With PBEsol, we obtain for NbTiN2 in P3m1 a density of states within about 0.4 eV of the Fermi energy of 0.620 states/eV per atom.
Calculations on K2Bi3Pb in R-3m with r2SCAN (remark: doubtful: the k-mesh, or the interpolation on it, may be too coarse) yield a density of states within about 0.4 eV of the Fermi energy of 0.339 states/eV per atom.
Calculations on the (11-20) surface of δ-WN in P-6m2 (7.1 Å film) with PBE yield a density of states within about 0.2 eV of the Fermi energy of 0.591 states/eV per atom.
Calculations on a neutral N interstitial in ZrTiN2 in R-3m (28-atom cell) with PBE yield a largest displacement of a host atom of 0.652 Å.
Calculations on TaNb3O10 in Pm with r2SCAN yield a formation energy from the elements of -2.9 eV per atom.
Calculations on As substituting for Si (site 2 of 2) in TaTi3Si4 in Pmmm (12.5% As) with PBEsol yield a density of states within about 0.4 eV of the Fermi energy of 0.567 states/eV per atom.
With PBEsol, we obtain for L10 NiCu a unit-cell parameter a of 2.470 Å, a cell parameter along the c axis of 3.557 Å, a density ρ of 9.354 g/cc, a ⟨dNN⟩ of 2.470 Å and a shortest interatomic distance d_min of 2.470 Å.
With PBE, we obtain for AlB2-type magnesium diboride in P6/mmm a unit-cell parameter a of 3.076 Å, a cell parameter along the c axis of 3.516 Å, a density ρ of 2.647 g/cc, a ⟨dNN⟩ of 2.017 Å and a shortest interatomic distance d_min of 1.776 Å. Experiment gives it a = 3.086, c = 3.523 Å (AlB2-type hexagonal, x-ray powder diffraction) and a density of 2.57 g/cm³ (hexagonal, 298 K).
Calculations on Hf2GeSiO8 in I-4 with PBEsol yield a static relative permittivity of 16.
Calculations on CuAl7 in P2/m with PBEsol yield a unit-cell parameter a of 4.791 Å, a b lattice parameter of 2.854 Å and a cell parameter along the c axis of 9.187 Å.
With r2SCAN, we obtain for ordered In0.8Al0.2Sb in Cm a unit-cell parameter a of 15.18 Å, a b lattice parameter of 4.589 Å, a cell parameter along the c axis of 11.21 Å, a density ρ of 5.357 g/cc, a ⟨dNN⟩ of 2.772 Å and a conventional-cell β of 119.6 degrees.
Calculations on monoclinic InGaO3 with PBE yield an average distance between In and its 4 nearest neighbours of 2.142 Å.
Calculations on ZrSnS2Se2 in P2/m with LDA (remark: without LO-TO splitting) yield a maximum zone-center phonon frequency (no LO-TO splitting) of 309 cm-1.
Calculations on the neutral B vacancy in NaPt3B in P6/mmm (vs. pure elements, 30 atoms/cell) with PBE (remark: doubtful: it includes the strain energy of another functional's geometry) yield a ΔEf of 1.6 eV.
With LDA, we obtain for the (010) surface of CdZnO2 in Pmc21 (6.1 Å film) a surface energy per unit area of 1.0 J m-2.
Calculations on bismuth arsenide(100) surface in C2/m (14.4 Å thick film) with PBEsol yield a surface energy per unit area of 0.3 J m-2.
With HSE06, we obtain for the (11-20) surface of Al2NP in P3m1 (6.9 Å film) an ionization potential (IP) of 5.8 eV.
With PBE, we obtain for ordered Ga0.5In0.5N in P3m1 a theoretical largest Eg near the Fermi energy of 0.337 eV and a theoretical HOMO-LUMO gap of 0.337 eV. In the lab, Ga0.5In0.5N (alloy, wurtzite, P63mc) shows a band gap of 1.75 eV (film, 295 K, optical absorption).
Calculations on Ga2CO(11-20) surface in R3m (6.6 Å thick film) with PBEsol yield an EA of 5.1 eV.
Calculations on In3Ga2AlN6 in Cm with PBEsol+D3(BJ) (remark: doubtful: it includes the strain energy of another functional's geometry) yield an alloy formation enthalpy from the P31m parent compounds Ga5AlN6 and In5AlN6 of -0.115 meV per atom.
Calculations on the neutral Ca vacancy (next to 4 Ca and 12 Mg) in ordered Sr0.25Ca0.75Mg2 in P3m1 (vs. pure elements, 36 atoms/cell) with PBEsol yield a ΔEf of 1.8 eV.
Calculations on BiCuSeO(100) surface in P4/nmm (9.7 Å thick film) with r2SCAN yield a theoretical band gap Eg of 0.2 eV. As measured, bulk BiCuSeO (ZrSiCuAs type, P4/nmm) has a band gap of 0.8 eV (indirect).
With PBEsol, we obtain for a Sn-for-In substitution in a sheet of indium monotelluride (1-in-18 replacement) a substitution energy E_sub of 1.0 eV.
With PBEsol, we obtain for La3Pb7(100) surface in Cmmm (9.5 Å thick film) (remark: doubtful) a density of states within about 0.2 eV of the Fermi energy of 0.621 states/eV per atom.
With PBE, we obtain for Ga substituting for Ge in GeSiO4 in P21212 (1 in 4) a unit-cell parameter a of 4.228 Å, a b lattice parameter of 4.705 Å, a cell parameter along the c axis of 5.307 Å, an average nearest-neighbor distance at the 6-coordinate dopant site of 1.969 Å and a lattice volume change on a per-atom basis of 1.267 %.
With LDA, we obtain for a nanosheet of tungsten dioxide in P6_3/mmc (4L) a theoretical band gap Eg of 1.1 eV.
Calculations on Cl substituting for S in a sheet of TaSSe (1 in 12) with PBEsol yield a unit-cell parameter a of 3.401 Å, a b lattice parameter of 5.881 Å, an out-of-plane distance between the outermost atoms of 3.406 Å, an average nearest-neighbor distance at the 3-coordinate dopant site of 2.669 Å and a change in the in-plane area per atom of 0.803 %.
Calculations on HfZrTiN3 in Imm2 with PBEsol yield a density of states within about 0.4 eV of the Fermi energy of 0.376 states/eV per atom.
With rSCAN, we obtain for a Bi-for-Sn substitution (next to 2 C) in SnSi2CGe2 in Cm (dopant: Bi, 25%) a density of states within about 0.4 eV of the Fermi energy of 0.183 states/eV per atom.
Calculations on the (0001) surface of CaMg2Sb2 in P-3m1 (7.5 Å film) with HSE06@PBE yield a theoretical lowest direct bandgap of 2.305 eV.
Calculations on a Ge-for-Al substitution in GaAlPAs in R3m (1-in-7 replacement) with LDA yield a theoretical largest Eg near the Fermi energy of 1.132 eV and a theoretical HOMO-LUMO gap of 0.000 eV.
With RPBE, we obtain for W2CoB2 in Immm a theoretical band gap Eg of 0.0 eV.